Calculated properties

AgZn6Ga6 [Immm] by DFT-r2SCAN => energy of formation 0.11 eV/atom
Nb4V2Si5 [Ibam] by DFT-r2SCAN => density 6.35 g/cm³, energy above competing phases -15 meV/atom, cohesive energy 5.97 eV/atom, states at Fermi level 0.56 per eV per atom
Mo1 P2 [Cmc2₁] by DFT-r2SCAN => energy of formation -0.56 eV/atom
Cu2 Si1 Te3 [Cc], temperature: 600, carriers: electrons, doping: 19 by AMSET, without screening, in r2SCAN with spin-orbit coupling => Seebeck coefficient with 10¹⁹ electrons per cm³ at 600 K by AMSET -348 μV/K
C1 Hf2 N1 [P4/mmm] by DFT-r2SCAN => net moment 0.00 μB/atom
Be4 Cd1 Te5 [I4̄] by DFT-HSE06 => net moment 0.00 μB/atom
Cd1 Cs1 In3 (116) [I4mm] by r2SCAN+rVV10 => surface energy 0.57 J/m2
FeZn [P4/mmm] by r2SCAN+DMFT at 600 K with a fixed double counting => resistivity's change with a tenth of the assumed scattering rate 14 %, paramagnet's power factor at 600 K by DMFT 0.1 μW/(cm K²), paramagnet's electronic thermal conductivity at 600 K by DMFT 12.7 W/(m K)
Ca1 Cu1 F1 S1 [P4/nmm] by DD-r2SCANH with spin-orbit coupling => calculated band gap 3.60 eV
Ca2 Mn1 O6 Sb1 [P2₁/m] by r2SCAN+U => density 4.97 g/cm³, energy above competing phases 14 meV/atom
C₄H₇AsO₂S₂ [Fdd2] by r2SCAN, static, by perturbation theory => largest static d for like polarisations 2.33 pm/V, powder-averaged static d 1.69 pm/V
SC16 GaAs by r2SCAN, with independent particles => film's extinction coefficient k at 193 nm 2.67, film's refractive index n at 193 nm 1.21, thickness for an optical density of 3 at 193 nm 41 nm
N3 Y2 Zr2 (001) [C2/m] by DFT-r2SCAN => work function 3.60 eV
As1 Ge3 P2 [C2/m] by r2SCAN+rVV10 => volume 22.2 Å³/atom
orthorhombic CrVO₄, temperature: 300, grain: 50 by Boltzmann equation in PET-OMat, on a structure that the potential relaxed and DFT didn't => mean width of the phonons, as a share of their frequency, at 300 K by the Boltzmann equation in a learned potential 0.71 %, share of the lattice thermal conductivity that is tunnelling between modes at 300 K by the Boltzmann equation in a learned potential 0.99 %, share of the heat-carrying phonons' scattering that is by four-phonon collisions at 300 K by the Boltzmann equation in a learned potential 4.1 %, free path beyond which half of the heat is carried at 300 K by the Boltzmann equation in a learned potential 57.4 nm
Fe7 Ta6 [R3̄m] by r2SCAN+rVV10 => volume 14.1 Å³/atom
Al1 Rb6 Sb3 [P2₁/m], temperature: 300, carriers: electrons, doping: 19 by DFT-r2SCAN => calculated band gap of the bands used 0.77 eV
pyrochlore Ca₂Ta₂O₇ by DFT-r2SCAN => static permittivity 61.6; vs lab value: Ca2Ta2O7 (monoclinic weberite polytype): static permittivity 22.6 (ceramic, microwave frequency, corrected for porosity)
Hg2SeS [P-4m2] by r2SCAN+rVV10 => volume 27.3 Å³/atom
Ti2NbO6 [P42/mnm] by DFT-r2SCAN => density 4.81 g/cm³, energy above competing phases 11 meV/atom, cohesive energy 6.79 eV/atom, states at Fermi level 0.33 per eV per atom
In1 Na1 Te4 Zn2 [I4̄2m] by DFT-r2SCAN => net moment 0.00 μB/atom
Mo1 O4 W1 [Cmmm] by r2SCAN+U => free path beyond which half of the heat is carried at 300 K by the Boltzmann equation in r2SCAN+U 71.3 nm, share of the heat-carrying phonons' scattering that is by four-phonon collisions at 300 K by the Boltzmann equation in r2SCAN+U 3.3 %
Gd2 Na1 Te3 [Immm] by DFT-r2SCAN => volume 30.9 Å³/atom
FeSb2O6 [P42/mnm] by DFT-r2SCAN => bulk modulus 191 GPa
O7 V3 Zn1 [Pnma] by r2SCAN+U => volume 12.2 Å³/atom
Bi1 O4 Y1 [P2/c] by DFT-r2SCAN => net moment 0.00 μB/atom
C4 Hf1 Ta3 [Pm3̄m] by DFT-r2SCAN => net moment 0.00 μB/atom
Ti3Tc [Immm] by DFT-r2SCAN => bulk modulus 148 GPa
Ni1 O4 Se1 [Cmcm] by r2SCAN+U (remark: without scattering by spins) => lattice thermal conductivity along a at 300 K by the Boltzmann equation in r2SCAN+U 13.24 W/(m K), lattice thermal conductivity along b at 300 K by the Boltzmann equation in r2SCAN+U 10.07 W/(m K), lattice thermal conductivity along c at 300 K by the Boltzmann equation in r2SCAN+U 9.27 W/(m K), lattice thermal conductivity in its best direction at 300 K by the Boltzmann equation in r2SCAN+U 13.24 W/(m K), mean lattice thermal conductivity with one isotope of each element at 300 K by the Boltzmann equation in r2SCAN+U 11.03 W/(m K)
beta-NaFeO2-type MgSnN₂ by DFT-HSE06 => calculated least direct gap 2.32 eV, density 5.13 g/cm³; vs lab value: MgSnN2 (alloy, Fm-3m): band gap 2.3 eV
Al2 Mg1 N4 Si1 [I4̄2m] by rev-vdW-DF2 => volume 10.6 Å³/atom
Al3 B1 Ta5 [P6₃/mcm] by HSE06, intrinsic part, bands filled at 300 K => spin Hall conductivity in HSE06 -1040 ħ/e S/cm, spin Hall conductivity in HSE06 with the spin along its own flow 66 ħ/e S/cm